Simulation summary

PBE run on Ta2VO6 (P42/mnm) finished: largest atom-resolved magnetic moment = 1.89 Bohr magnetons, volume magnetization μ0M = 0.00 T, FM stabilisation energy against the most favourable competing order = -33 meV per magnetic atom
r2SCAN+U+rVV10 run on Rb2VCl6 (I4/mmm) (remark: the magnetic order is undecided) finished: largest atom-resolved magnetic moment = 0.97 Bohr magnetons, volume magnetization μ0M = 0.05 T, FM stabilisation energy against the most favourable competing order = 0.0 meV per magnetic atom
r2SCAN+rVV10 run on V₂CsF₆ (Imma, No. 74) finished: largest atom-resolved magnetic moment = 1.93 Bohr magnetons, volume magnetization μ0M = 0.41 T, absolute spin polarisation at the Fermi level = 100 %
r2SCAN+U run on Co₄Cs₃O₈ (P2, No. 3) finished: largest atom-resolved magnetic moment = 2.90 Bohr magnetons, volume magnetization μ0M = 0.04 T, FM stabilisation energy against the most favourable competing order = -376 meV per magnetic atom
r2SCAN+rVV10 run on BeNiMn₂ (P4/mmm, No. 123) finished: largest atom-resolved magnetic moment = 3.58 Bohr magnetons, volume magnetization μ0M = 0.00 T, absolute spin polarisation at the Fermi level = 0.0 %
PBE run on Mn₄UP₂ (P4₂/mnm, No. 136) finished: largest atom-resolved magnetic moment = 1.38 Bohr magnetons, volume magnetization μ0M = 0.00 T, absolute spin polarisation at the Fermi level = 0.0 %, FM stabilisation energy against the most favourable competing order = -27 meV per magnetic atom
r²SCAN run on MnRbOF (Cc, No. 9) finished: largest atom-resolved magnetic moment = 3.75 Bohr magnetons, volume magnetization μ0M = 0.00 T, FM stabilisation energy against the most favourable competing order = -109 meV per magnetic atom
r2SCAN+U run on MnRb₂Br₆ (Fm3̄m, No. 225) finished: largest atom-resolved magnetic moment = 3.57 Bohr magnetons, volume magnetization μ0M = 0.00 T, FM stabilisation energy against the most favourable competing order = -5 meV per magnetic atom
r2SCAN+rVV10 run on GdLi₄As₂ (R3̄m, No. 166) finished: largest atom-resolved magnetic moment = 7.20 Bohr magnetons, volume magnetization μ0M = 0.75 T, absolute spin polarisation at the Fermi level = 13 %, FM stabilisation energy against the most favourable competing order = 32 meV per magnetic atom
r2SCAN+rVV10 run on OsKO₃ (R3̄, No. 148) finished: largest atom-resolved magnetic moment = 1.14 Bohr magnetons, volume magnetization μ0M = 0.00 T, FM stabilisation energy against the most favourable competing order = -195.9 meV per magnetic atom
r²SCAN run on Ti2ReFe (Fm-3m) finished: largest atom-resolved magnetic moment = 1.60 Bohr magnetons, volume magnetization μ0M = 0.13 T, absolute spin polarisation at the Fermi level = 41 %, FM stabilisation energy against the most favourable competing order = 64.8 meV per magnetic atom
r²SCAN run on NiNa₅O₂S (P4/mmm, No. 123) finished: largest atom-resolved magnetic moment = 0.84 Bohr magnetons, volume magnetization μ0M = 0.00 T, FM stabilisation energy against the most favourable competing order = -1 meV per magnetic atom
r2SCAN+U run on TlCrO3 (P6322) finished: largest atom-resolved magnetic moment = 2.33 Bohr magnetons, volume magnetization μ0M = 0.00 T, FM stabilisation energy against the most favourable competing order = -175 meV per magnetic atom [observed: TlCrO3 (Pnma): ordered moment = 2.46 μB (for Cr, 1.5 K, neutron powder diffraction)]
r²SCAN run on Ti₃Li₂O₆ (P1̄, No. 2) finished: largest atom-resolved magnetic moment = 0.20 Bohr magnetons, volume magnetization μ0M = 0.00 T, absolute spin polarisation at the Fermi level = 0.0 %, FM stabilisation energy against the most favourable competing order = -31.2 meV per magnetic atom
r2SCAN+U run on FeCoF₆ (P2/m, No. 10) finished: largest atom-resolved magnetic moment = 4.06 Bohr magnetons, volume magnetization μ0M = 0.00 T, FM stabilisation energy against the most favourable competing order = -208 meV per magnetic atom
r²SCAN run on CoFeKAs₂ (I4̄m2, No. 119) finished: largest atom-resolved magnetic moment = 2.65 Bohr magnetons, volume magnetization μ0M = 0.00 T, absolute spin polarisation at the Fermi level = 0.0 %
r2SCAN+U run on NiAs-type MnO (P63/mmc) finished: largest atom-resolved magnetic moment = 4.23 Bohr magnetons, volume magnetization μ0M = 0.00 T, FM stabilisation energy against the most favourable competing order = -130 meV per magnetic atom [observed: MnO (rock-salt, Fm-3m): ordered moment = 4.7 μB (for Mn)]
r2SCAN+U run on Re₃FeO₁₂ (I2₁3, No. 199) (remark: the magnetic order is undecided) finished: largest atom-resolved magnetic moment = 4.04 Bohr magnetons, volume magnetization μ0M = 0.12 T
r2SCAN+rVV10 run on KGd2CuS4 (Cmcm) finished: largest atom-resolved magnetic moment = 6.95 Bohr magnetons, volume magnetization μ0M = 0.00 T, FM stabilisation energy against the most favourable competing order = -4 meV per magnetic atom
r²SCAN run on Au₂Rb₃ (P4/mbm, No. 127) finished: largest atom-resolved magnetic moment = 0.04 Bohr magnetons, volume magnetization μ0M = 0.02 T, absolute spin polarisation at the Fermi level = 16 %, FM stabilisation energy against the most favourable competing order = 16 meV per magnetic atom
r2SCAN+rVV10 run on rock salt EuS (Fm3̄m, No. 225) finished: largest atom-resolved magnetic moment = 6.77 Bohr magnetons, volume magnetization μ0M = 1.64 T, absolute spin polarisation at the Fermi level = 82 %, FM stabilisation energy against the most favourable competing order = 27 meV per magnetic atom [observed: saturation magnetisation = 1.488 T (0 K)]
r2SCAN+U run on CrNi₂O₅ (I4₁/amd, No. 141) finished: largest atom-resolved magnetic moment = 1.62 Bohr magnetons, volume magnetization μ0M = 0.00 T, FM stabilisation energy against the most favourable competing order = -39 meV per magnetic atom
r²SCAN run on NiMn(BO3)2 (R-3) finished: largest atom-resolved magnetic moment = 2.48 Bohr magnetons, volume magnetization μ0M = 0.14 T, FM stabilisation energy against the most favourable competing order = -21 meV per magnetic atom
r2SCAN+rVV10 run on MnCl₄ (P2/c, No. 13) finished: largest atom-resolved magnetic moment = 2.71 Bohr magnetons, volume magnetization μ0M = 0.00 T, FM stabilisation energy against the most favourable competing order = -4 meV per magnetic atom
r2SCAN+rVV10 run on CuBr₂ (P2₁/c, No. 14) finished: largest atom-resolved magnetic moment = 0.49 Bohr magnetons, volume magnetization μ0M = 0.00 T, FM stabilisation energy against the most favourable competing order = -7.6 meV per magnetic atom [observed: CuBr2 (C2/m): ordered moment = 0.39 μB (for Cu, at 1.8 K, by neutron diffraction, on a powder)]
r2SCAN+rVV10 run on Mn₂CaAs₂ (P3̄m1, No. 164) finished: largest atom-resolved magnetic moment = 4.02 Bohr magnetons, volume magnetization μ0M = 0.00 T, FM stabilisation energy against the most favourable competing order = -342 meV per magnetic atom
r²SCAN run on Cr₂CuSe₄ (P3̄m1, No. 164) finished: largest atom-resolved magnetic moment = 3.13 Bohr magnetons, volume magnetization μ0M = 0.43 T, absolute spin polarisation at the Fermi level = 82 %, FM stabilisation energy against the most favourable competing order = 35 meV per magnetic atom [observed: Cr2CuSe4 (normal spinel, Fd-3m): saturation moment per atom = 0.706 μB; Cr2CuSe4 (spinel, Fd-3m): ordered moment = 2.8079 μB (for Cr, 4.2 K, B site)]
r²SCAN run on Ir₂CeSi₂ (P4/nmm, No. 129) finished: largest atom-resolved magnetic moment = 0.65 Bohr magnetons, volume magnetization μ0M = 0.00 T, absolute spin polarisation at the Fermi level = 0.0 %, FM stabilisation energy against the most favourable competing order = -1 meV per magnetic atom
r2SCAN+rVV10 run on Pd3Au2 (C2/m) (remark: the magnetic order is undecided) finished: largest atom-resolved magnetic moment = 0.11 Bohr magnetons, volume magnetization μ0M = 0.05 T, absolute spin polarisation at the Fermi level = 33 %, FM stabilisation energy against the most favourable competing order = 1 meV per magnetic atom
r2SCAN+U run on Cr₂Al₃Co₃O₁₂ (R3, No. 146) finished: largest atom-resolved magnetic moment = 2.36 Bohr magnetons, volume magnetization μ0M = 0.40 T, FM stabilisation energy against the most favourable competing order = 1 meV per magnetic atom
HSE06 run on WF₃ (Pm3̄m, No. 221) finished: largest atom-resolved magnetic moment = 1.45 Bohr magnetons, volume magnetization μ0M = 0.00 T, FM stabilisation energy against the most favourable competing order = -181 meV per magnetic atom
r²SCAN run on XA-type AlNiFe₂ finished: largest atom-resolved magnetic moment = 2.86 Bohr magnetons, volume magnetization μ0M = 1.27 T, absolute spin polarisation at the Fermi level = 25 % [observed: saturation moment per atom = 1.115 μB (inverse Heusler, Hg2CuTi type, SQUID magnetometry)]